First-principles data

Crystal, Space group, Case, Method, Remark, Result, experiment
Pb3SeTe2, "Cmmm, #65", pressure: 2 GPa, PBEsol, -, density of electronic states g(E) within roughly 0.2 eV on either side of the Fermi level 0.565 states/eV per atom, -
Sn2VSe5S, Cm, -, MS-PBEl, -, density of electronic states g(E) within roughly 0.2 eV on either side of the Fermi level 0.152 states/eV per atom; spin polarization around the Fermi energy 72.18 %; maximum local spin moment 1.316 μB, -
SnVTa2Se8, "P3m1, #156", -1% [11-20] uniaxial strain, rev-vdW-DF2, -, net spin moment 0.1 μB per atom, -
C6H8N8O8, "C2/m, #12", pressure: 4.5 GPa, HSE06+D3, -, calculated lowest direct bandgap 1.881 eV; hole effective mass (harmonic mean over directions) 0.968 m_0, -
PbPr2Sc2O7, I4/mmm, at 6 GPa, r2SCAN-L, -, density of electronic states g(E) within roughly 0.4 eV on either side of the Fermi level 0.658 states/eV per atom; spin polarization around the Fermi energy 99.90 %; maximum local spin moment 1.846 μB, -
Ta7Nb, "P4/mmm, #123", -, MACE-MPA-0 (machine-learned potential), without LO-TO splitting, highest Γ-point phonon frequency 172 cm^-1, -
pyrite-type SiN2, -, +2.4% [001] uniaxial strain, r2SCAN, -, "hole effective mass (harmonic mean over directions) 0.702 m_0; strain energy per atom 8.597 meV atom⁻¹; uniaxial stress (+ tensile, − compressive) 15.67 GPa", -
TiTaRu2Si4, P4mm, -, PBEsol, -, density of electronic states g(E) within roughly 0.2 eV on either side of the Fermi level 0.652 states/eV per atom, -
Sc2Cu9Ga, P4/mmm, -, PBEsol, -, bulk modulus K 128 GPa, -
MgRb2Po2, "Ibam, #72", -, N12, -, hole effective mass (harmonic mean over directions) 1.317 m_0, -
HgWO4, I41/a, -, r2SCAN, without LO-TO splitting, highest Γ-point phonon frequency 896 cm^-1, "HgWO4 (C2/c): highest zone-centre phonon = 924 cm⁻¹ (powder, Raman scattering at ambient pressure)"
Co3RuGeSi3, "R3, #146", "biaxial ε∥ = -1%, (0001) plane", PBEsol, -, a-axis length 6.289 angstrom; c-axis length 7.997 angstrom; theoretical density 7.907 g cm⁻³; average nearest-neighbour interatomic distance 2.322 angstrom; minimum first-shell distance around Co 2.311 angstrom; longest Co–neighbour distance in the first coordination sphere 2.851 angstrom, -
Ag4Sn, C2/m, +1.2% biaxial strain in the (100) plane, HSE06, -, calculated band gap 0.0 eV, -
MnGe2SeTe2, "I4/mmm, #139", -, PBEsol, not the ground state, bulk modulus K 57 GPa, -
TiSiP, P4/nmm, -, PBEsol, -, density of electronic states g(E) within roughly 0.2 eV on either side of the Fermi level 0.353 states/eV per atom; Voigt–Reuss–Hill shear modulus 97.73 GPa; VRH-averaged elastic modulus E 240.8 GPa; c11 294.9 GPa; c12 92.20 GPa; c13 67.83 GPa, -
elpasolite YbNaCs2Cl6, -, "biaxial ε∥ = -1.2%, (001) plane", PBEsol, -, CBM effective mass 1.09 m_0, -